BaNbO₂N (Pmc2₁, #26) by r2SCAN+rVV10 => theoretical band gap Eg 1.9 eV; vs experiment: BaNbO2N (alloy, Pm-3m): band gap 1.8 eV (optical absorption edge)
CsNa₂As (Fm3̄m, #225) by G0W0 with spin-orbit coupling => theoretical band gap Eg 1.7 eV
ZrSeS₂ (Pm, #6) by HSE06 => theoretical band gap Eg 1.3 eV
LuO(OH) (P2₁/m, #11) by r2SCAN+rVV10 => theoretical band gap Eg 4.4 eV
MoH (Fm-3m) by r2SCAN => theoretical band gap Eg 0.0 eV
CsBaBi (P4/nmm, #129) by HSE06 => theoretical band gap Eg 1.2 eV
inverse Heusler Fe₂NiSi by r2SCAN => theoretical band gap Eg 0.0 eV
Rh3BeZnSi (P3m1) by r2SCAN => theoretical band gap Eg 0.0 eV
Rb₂PtI₆ (I4/m, #87) by HSE06 => theoretical band gap Eg 1.4 eV; vs experiment: Rb2PtI6 (Fm-3m): optical gap 1.33 eV (powder)
CaAg₂ (P6₃/mmc, #194) by r2SCAN => theoretical band gap Eg 0.0 eV
RaHgTeS (Cmc2₁, #36) by G0W0 with spin-orbit coupling => theoretical band gap Eg 1.6 eV
YTiSbO₆ (P312, #149) by HSE06 => theoretical band gap Eg 4.7 eV
LuPt₂Zn (Fm3̄m, #225) by r2SCAN => theoretical band gap Eg 0.0 eV
rhombohedral CsPbF₃ by rev-vdW-DF2 => theoretical band gap Eg 3.4 eV
RbMgHF₂ (P4/mmm, #123) by HSE06 => theoretical band gap Eg 7.0 eV
Na₃NbO₄ (C2/m, #12) by HSE06 => theoretical band gap Eg 5.6 eV
SrHgSi (P6₃/mmc, #194) by r2SCAN => theoretical band gap Eg 0.0 eV
ordered SrSn₀.₅Ge₀.₅O₃ (I4/m, #87) by HSE06 => theoretical band gap Eg 3.0 eV
TlBeF3 (Cmc21) by r2SCAN => theoretical band gap Eg 5.1 eV
CsCl-type HoMg by r2SCAN (remark: 4f levels left out) => theoretical band gap Eg 0.0 eV
PbTe (P63/mmc) by HSE06 => theoretical band gap Eg 0.9 eV; vs experiment: PbTe (phase not stated): band gap 0.3 eV (298 K, from conductivity slope or optical absorption edge, not stated which)
K₂AgVS₄ (Fddd, #70) by HSE06 => theoretical band gap Eg 2.3 eV
ordered InSiTe₁.₅Se₁.₅ (R3, #146) by HSE06 => theoretical band gap Eg 0.8 eV
ThOTe (P4/nmm, #129) by PBEsol => theoretical band gap Eg 0.0 eV; vs experiment: optical gap 1.45 eV (at an unstated temperature, by optical absorption, on a single crystal)
Ca2La2O(BO3)2F2 (P-62m) by HSE06 => theoretical band gap Eg 7.0 eV
Na₃AuS₂ (R3̄c, #167) by HSE06 => theoretical band gap Eg 3.5 eV
B-V2O5 (C2/c) by HSE06 => theoretical band gap Eg 2.6 eV; vs experiment: V2O5 (Pmmn): optical gap 2.31 eV (powder, diffuse reflectance)
AcSb₂O₄I (Amm2, #38) by G0W0 with spin-orbit coupling => theoretical band gap Eg 2.7 eV
RbPd2PbBi (Cmcm), no spin by r2SCAN => theoretical band gap Eg 0.0 eV
RbAgTe (P4/nmm, #129) by HSE06 => theoretical band gap Eg 1.7 eV
LiCuZrS3 (Cm) by HSE06 => theoretical band gap Eg 1.8 eV
TlAlO₂ (Fd3̄m, #227) by HSE06 => theoretical band gap Eg 3.4 eV